Computed values

| compound | symmetry | system | theory | remark | result | experiment |
|---|---|---|---|---|---|---|
| rutile MnF2 | - | - | r2SCAN+D3, with HSE06's ε∞ | D3 may have made this false | ε(0) 7.6 | - |
| LiClO4 | Pnma, orthorhombic | - | DFT (r2SCAN) | - | atomic volume 11.8 Å^3/atom | volume = 11.91 Å³/atom (173 K, diffraction) |
| LiYbW2O8 | P2/c, monoclinic | - | r2SCAN0 | - | theoretical minimum direct energy gap 6.40 eV | - |
| LaPd2As2 | I4/mmm | - | HSEsol | - | E_form -1.13 eV atom⁻¹ | - |
| Ti3AlC2 | P63/mmc | - | rVV10 | without LO-TO splitting | highest optical phonon frequency at Γ 644 cm-1 | highest zone-centre phonon = 658 cm⁻¹ (Raman scattering) |
| La3Te4 | I-43d, cubic | - | r2SCAN+rVV10 | - | energy required to separate the solid into free neutral atoms 5.11 eV atom⁻¹ | - |
| monazite NdPO4 | - | - | r2SCANh | - | lattice constant a 6.403 angstrom; cell length b 6.971 angstrom; cell parameter along the c axis 8.138 angstrom; β 126.22 ° | b = 6.956 Å (powder X-ray diffraction, on the paper's own axes) |
| double perovskite Ba2MgWO6 | Fm-3m, cubic | - | LAK | - | lattice constant a 8.169 angstrom | a = 8.108 Å (diffraction) |
| BaSO4 | Pnma | on the r2SCAN structure | RPA | - | incompressibility 57 GPa | bulk modulus = 55 GPa (barite, 298 K, adiabatic, Voigt-Reuss-Hill average) |
| B11 TiAu | - | - | optB88-vdW | - | lattice constant a 3.346 angstrom; cell parameter along the c axis 6.096 angstrom | a = 3.33 Å (TiCu type (B11), room-temperature phase) |
| BaMn2P2 | I4/mmm, tetragonal | - | r2SCAN+rVV10 | in its own antiferromagnetic order | net magnetization 0.00 μB/atom | - |
| Bi12GeO20 | I23 | - | SCAN | - | incompressibility 63 GPa | bulk modulus = 63 GPa (powder, synchrotron X-ray diffraction under pressure) |
| Sm2Mn3Sb4S12 | C2/m | - | HSE06, corrected for spin-orbit coupling | 4f levels left out | theoretical VBM–CBM gap 1.72 eV | optical gap = 1.5 eV |
| Rh2Si | Pnma, orthorhombic | - | DFT (r2SCAN) | - | E_form -0.74 eV atom⁻¹ | - |
| CeB4 | P4/mbm, tetragonal | - | DFT-PBE | - | E_form -0.63 eV atom⁻¹ | - |
| perovskite RbCoF3 | - | - | LAK | - | theoretical minimum direct energy gap 2.05 eV | - |
| rock-salt TiN | Fm-3m | - | PBE+D3 | - | lattice constant a 4.206 angstrom | a = 4.241 Å (rock-salt (NaCl type), 298 K, X-ray diffraction) |
| NdAlGe | I41md | - | PBE0 | - | Θ_D 369 K | - |
| wurtzite GaN | P63mc, hexagonal | - | HSEsol | - | isotropic modulus of rigidity 119 GPa; isotropic modulus of elasticity E 300 GPa; isotropic Poisson's ratio 0.262; second-order elastic constant C11 383 GPa; second-order elastic constant C12 144 GPa; second-order elastic constant C13 105 GPa | shear modulus = 123 GPa (isotropic average of measured elastic constants), Young's modulus = 308 GPa (single crystal), Poisson's ratio = 0.255 (isotropic average of measured elastic constants), C11 = 374 GPa (wurtzite), C12 = 145 GPa (single crystal, 300 K), C13 = 106 GPa (wurtzite, single crystal, bulk) |
| Ag2MoI4O14 | C2/c, monoclinic | - | PBE0 | - | theoretical minimum direct energy gap 4.45 eV | - |
| jacobsite (MnFe2O4) | - | based on the r²SCAN + U crystal structure | HLE17 | - | theoretical VBM–CBM gap 0.52 eV | MnFe2O4 (Fd-3m): optical gap = 1.5 eV (nanostructure, 6 nm, diffuse reflectance) |
| inverse Heusler Fe2CoSi | - | - | optB86b-vdW | - | net magnetization 1.23 μB/atom | saturation moment per atom = 1.22 μB (polycrystal, 5 K, SQUID magnetometry at 5 T) |
| trirutile NiTa2O6 | - | based on the r²SCAN + U crystal structure | G0W0 from HSE06 | - | theoretical minimum direct energy gap 4.91 eV | - |
| TlCl | Pm-3m, cubic | - | AM05 | - | incompressibility 24 GPa | bulk modulus = 24 GPa (adiabatic) |
| InBr | Cmcm, orthorhombic | cell and ions relaxed in r2SCAN+rVV10 | AFQMC | - | energy required to separate the solid into free neutral atoms 2.82 eV atom⁻¹ | - |
| zircon-type LuVO4 | I41/amd, tetragonal | - | rev-vdW-DF2 | without LO-TO splitting | highest optical phonon frequency at Γ 891 cm-1 | highest zone-centre phonon = 900 cm⁻¹ (single crystal, polarized micro-Raman spectroscopy) |
| SbTeI | C2/m, monoclinic | - | SCAN | - | E_form -0.20 eV atom⁻¹ | formation enthalpy = -55.9 kJ/mol (at 298 K, by electromotive force measurements) |
| hexagonal close-packed Tm | - | - | DFT (r2SCAN) | - | longitudinal velocity of sound 3.14 km/s | longitudinal speed of sound = 3.02 km/s |
| SmAlO3 | Pnma, orthorhombic | - | r2SCAN0 | - | E_form -3.70 eV atom⁻¹ | formation enthalpy = -1790 kJ/mol (perovskite, 298 K) |
| Rb(H2SeO3)(HSeO3) | P212121, orthorhombic | with r2SCAN cell and atomic positions | B3LYP | - | theoretical minimum direct energy gap 6.07 eV | optical gap = 4.84 eV (single crystal, 293 K, optical absorption edge) |
| AlSb | F-43m | - | revPBE+D3 | - | high-frequency dielectric constant 11.3 | electronic permittivity = 10.24 (cubic) |
| karrooite (MgTi2O5) | - | - | revPBE | - | second-order elastic constant C33 227 GPa; second-order elastic constant C44 68.3 GPa; second-order elastic constant C66 50.8 GPa | - |